Experiment gives RuAl (Pm-3m) a volume of 13.39 Å³/atom (diffraction).
Task: estimate the optB86b-vdW result for RuAl in P3m1.
Answer: volume 14 Å3/atom